Task: estimate the optB86b-vdW result for aluminum oxide iodide (Pca2₁, orthorhombic).
Answer: volume 23 Å³/atom

Task: estimate the hybrid DFT (HSE06) result for ReVO₆ (P1, triclinic).
Answer: computed least direct gap 2.24 eV

Q: What does r²SCAN+rVV10 give for thallous arsenate (P-3, trigonal)?
A: The bulk modulus is 15 GPa.

Q: What does DFT (r2SCAN) give for ThPbO₃ (P4/mmm, tetragonal)?
A: The energy of formation is -1.3 eV/atom.

Q: What does DFT (r2SCAN) give for NiBa₂Se (Cmcm, orthorhombic)?
A: The volume is 35 Å³/atom.

Q: What does r²SCAN+rVV10 with independent particles and r²SCAN+rVV10's gap, where absorption reaches 1 per μm give for ZrIn₂Br₆ (Fm-3m, cubic) (remark: by direct transitions alone, 0.32 eV above the indirect gap)?
A: The photon energy at which absorption reaches 1 per μm is 3.04 eV.

Experimentally, Ga0.8Al0.2N (alloy, P63mc) has an optical gap of 3.88 eV (film, 298 K, n-type, on sapphire, transmission cut-off near 320 nm, optical transmission).
Task: estimate the hybrid DFT (HSE06) result for ordered Ga₀.₈Al₀.₂N (Imm2, orthorhombic).
Answer: computed band gap 3.4 eV

Task: estimate the DFT (r2SCAN) result for SnPtZr (Pnma, orthorhombic).
Answer: net moment 0.0 μB/atom

Task: estimate the r²SCAN+rVV10 result for CuBa₂N₂ (I4/mmm, tetragonal).
Answer: density 5.75 g/cm³, energy above competing phases 72 meV/atom, cohesive energy 4.16 eV/atom and states at Fermi level 0.29 per eV per atom

Task: estimate the r²SCAN+rVV10 result for Si-wadeite (potassium tetrasilicate).
Answer: net moment 0.0 μB/atom

Task: estimate the DFT (r2SCAN) result for MnSrAsF (P4/nmm, tetragonal).
Answer: density-of-states mass of the electrons 5.30 mₑ, electron mass in the lightest direction 1.83 mₑ, electron mass in the heaviest direction 21.04 mₑ, electrons' distance to the next band at their edge 0.00 eV, density-of-states mass of the holes 3.47 mₑ and hole mass in the lightest direction 0.44 mₑ

Q: What does DFT (PBEsol) give for La4P3Se (Pm-3m)?
A: The phonon-limited resistivity at 300 K along the best direction is 25.86 μΩ cm, the ratio of the highest to the lowest resistivity by direction is 1.00, the phonon-limited resistivity at 77 K by Ziman's formula is 3.46 μΩ cm, the rise of the phonon-limited resistivity with temperature at 300 K is 0.372 % per K, the Drude lifetime of the electrons at 300 K is 18.5 fs and the plasma energy in PBEsol is 3.19 eV.

Q: What does at 0 K, the Pockels tensor give for Ag2(NO3)Cl (Pnma)?
A: The largest clamped Pockels coefficient r is 0.00 pm/V, the largest clamped n³r over the permittivity along the field is 0.00 pm/V and the clamped n³r in the best direction is 0.0 pm/V.

Task: estimate the DFT (r2SCAN) result for La₃Pb₂Na₃Se₈ (C222, orthorhombic).
Answer: computed least direct gap 1.96 eV and computed band gap with spin-orbit coupling 1.29 eV

Q: What does DFT (r2SCAN) give for CuRhH₃ (P3m1, trigonal)?
A: The energy of formation is 0.1 eV/atom.

In experiments on RbTaO3 (C2/m), the volume is 16.53 Å³/atom (diffraction).
Q: What does hybrid DFT (HSE06) give for rubidium tantalate (R3m, rhombohedral)?
A: The volume is 13 Å³/atom.

Task: estimate the DFT (r2SCAN) result for ZrLi₂Rb₂Te₄ (P4₂/mcm, tetragonal).
Answer: electronic permittivity 4.33, lowest optical vibration 17 cm⁻¹, highest vibration at Γ, with the longitudinal shift 372 cm⁻¹, largest principal refractive index 2.09 and largest principal Born charge of Zr 1.99 e

Q: What does r²SCAN+rVV10 give for ZrCs₄Te₃Se (R3c, rhombohedral)?
A: The energy of formation is -1.4 eV/atom.

Q: What does derived from perturbation theory for the dielectric response (r²SCAN) give for K3SbS4 (I-43m)?
A: The largest principal refractive index is 1.95 and the mean Born charge of Sb is 2.91 e.

Task: estimate the r²SCAN+rVV10 result for Rb2TeSe2 (Cmc21).
Answer: volume 34 Å³/atom

Q: What does DFT (r2SCAN) give for RuY₃ (Pnma, orthorhombic)?
A: The computed band gap is 0.0 eV.

Q: What does r²SCAN+rVV10 give for Cu₂Sc (I4/mmm, tetragonal)?
A: The share of sunlight that a flat surface absorbs is 49 %, the plasmonic quality −ε1/ε2 at 633 nm is 0.00 and the reflectance at 633 nm is 44 %.

Task: estimate the Boltzmann equation in r²SCAN result for UTm₂O₆ (Immm, orthorhombic) (temperature: 300).
Answer: mean lattice thermal conductivity in r2SCAN at 300 K 9.23 W/(m K), lattice thermal conductivity in its worst direction at 300 K by the Boltzmann equation in r2SCAN 8.75 W/(m K), ratio of the best direction's lattice thermal conductivity to the worst's at 300 K by the Boltzmann equation in r2SCAN 1.09, mean width of the phonons, as a share of their frequency, in r2SCAN at 300 K 2.8 % and share of the lattice thermal conductivity that is tunnelling between modes at 300 K by the Boltzmann equation in r2SCAN 8 %

Task: estimate the DFT (r2SCAN) result for TiSc₃S₄ (Pm-3m, cubic).
Answer: net moment 0.0 μB/atom